BiSb3P4S4 (P1) by mTASK => electron effective mass 0.39 m_0
Ir3Al4 (0001) surface (R-3m), 13.5 Å thick film by LDA => near-Fermi-level density of states (DOS, window half-width ≈ 0.2 eV) 0.440 states/eV per atom
Ba2RuAlO6 (R-3m) by r2SCAN+D3(BJ) (remark: not the ground state) => maximum local spin moment 1.703 μ_B
BaHfP2 (11-20) surface (R-3m), 3.9 Å thick film by PET-OMat-S (machine-learned potential) => surface energy σ 0.52 J/m^2
Ta6NbVC4 (P3m1), molybdenum atom occupying a vanadium lattice site, 1 out of 4 by BEEF-vdW => theoretical energy gap between occupied and unoccupied states 0.000 eV
SiGe (P1), neutral missing germanium atom (site 3 of 7), Si-rich limit, 28-atom supercell by r²SCAN => formation energy E_f 3.73 eV
In4GaAlN6 (P3), neutral oxygen at an interstitial site, 36-atom supercell by r²SCAN => maximum change in position of a host atom 0.612 angstrom
Mn2NiAl3 (P4/mmm) by r²SCAN => atomic volume 12.9 Å^3/atom
Ti3Nb3Ge4 (C2), tin atom occupying a germanium lattice site (site 2 of 3), 1 out of 12 by HSE06 => near-Fermi-level density of states (DOS, window half-width ≈ 0.4 eV) 0.304 states/eV per atom
SiO2 (I-42d), magnesium atom occupying a silicon lattice site, 1 out of 16 by rMS-RPBEl => net μ_spin per cell 2 μ_B, maximum local spin moment 0.370 μ_B
SnMoSe4 (Cm), neutral Sn vacancy, 36-atom cell by LDA => near-Fermi-level density of states (DOS, window half-width ≈ 0.4 eV) 0.515 states/eV per atom
1T-NbTe2 (P-3m1) by optB88-vdW => near-Fermi-level density of states (DOS, window half-width ≈ 0.4 eV) 0.587 states/eV per atom
La2LuScO6 (P-6m2) by HSE06 => a-axis length 3.781 angstrom, unit cell dimension c 12.58 angstrom
Mg4Au2Sn (0001) surface (R-3m), 7.7 Å thick film by PET-MAD-S 1.6 (machine-learned potential) => surface energy σ 0.84 J/m^2
Ru, substitutional lutetium atom, 1 out of 36 by MACE-MPA-0 (machine-learned potential) => substitution energy E_sub 0.79 eV
InGaSe2 (Imm2) by rev-vdW-DF2 => atomic volume 27.4 Å^3/atom
Rh6Al2B (Fm-3m) by PBEsol => B_0 241 GPa
La5AgPb3 (P63/mcm) by r²SCAN => a-axis length 9.847 angstrom, unit cell dimension c 6.995 angstrom [experiment: a = 9.773, c = 6.89 Å (powder X-ray diffraction)]
ScPtGe (Pnma) by r²SCAN => enthalpy of formation -1.16 eV/atom
Sr2MgRh4As3 (C222), silver atom occupying a rhodium lattice site (site 2 of 3), 1 out of 12 by MACE-MPA-0 (machine-learned potential) => substitution energy E_sub 1.16 eV
CaAl2S2Se2 (Cccm), neutral missing aluminum atom, 56-atom supercell by GW (G0W0@r2SCAN) (remark: doubtful) => theoretical width of the largest electronic gap close to E_F 1.645 eV
NbPtCu4 (F-43m), neutral missing platinum atom, pure-element reservoirs, 24-atom supercell by rMS-RPBEl (remark: doubtful: it includes the strain energy of another functional's geometry) => formation energy E_f 3.66 eV
Fe2Ir2Rh2Pt3 (Cm) by HSE06 (remark: not the ground state) => net magnetization 1.06 μB/atom
KICl2 (P63/mmc), (11-20) surface, 7.5 Å film by r²SCAN => average nearest-neighbor distance 2.701 angstrom, separation of the film's two opposite outermost atomic planes 4.882 angstrom, minimum interatomic distance 2.564 angstrom